DFT results

cubic perovskite KNbO3 by MACE-MPA-0 (machine-learned potential) -> volume per atom 13.4 Å^3/atom; vs observed: KNbO3 (P4mm): volume = 12.98 Å³/atom (diffraction)
YRu3SnSi (yttrium ruthenium tin silicide) (P-6m2, no. 187) by PBE+SOC -> magnetic moment 0.07 Bohr magnetons per atom
Li2TaSbO6 (R3, no. 146) by vdW-DF-cx -> frequency of the lowest Γ-point optical mode (negative values denote imaginary frequencies) 182.7 cm-1
AgIn3As2Se2 (P-4m2) by PET-OMAD-S (machine-learned potential) -> volume per atom 27.8 Å^3/atom
CaMg2As2 (calcium magnesium arsenide) (P-3m1, no. 164), (0001) biaxial strain, ε = +1.6% by PET-OMat-S+D3(BJ) (machine-learned potential) -> E_strain 4.421 meV/atom, mean in-plane normal stress in the tension-positive convention 1.904 GPa
W4Mo3 (C2/m), +1.5% uniaxial strain along [001] by DFT (PBEsol) -> cell parameter a 9.404 Å, unit cell dimension b 4.425 Å, lattice constant c 5.297 Å, theoretical density 15.50 g cm⁻³, average nearest-neighbour interatomic distance 2.714 Å, smallest first-neighbour distance of tungsten 2.713 Å
InGaO3 (Cm) by HSEsol -> theoretical band gap 2.72 eV; vs observed: InGaO3 (β-Ga2O3 type, C2/m): band gap = 3.3 eV (approximate)
cubic PbTiO3 (Pm-3m, no. 221), Pmmm prior to relaxation by HSE06 hybrid DFT (remark: doubtful: it includes the strain energy of another functional's geometry) -> E − E(Pm-3m) -0.03 meV/atom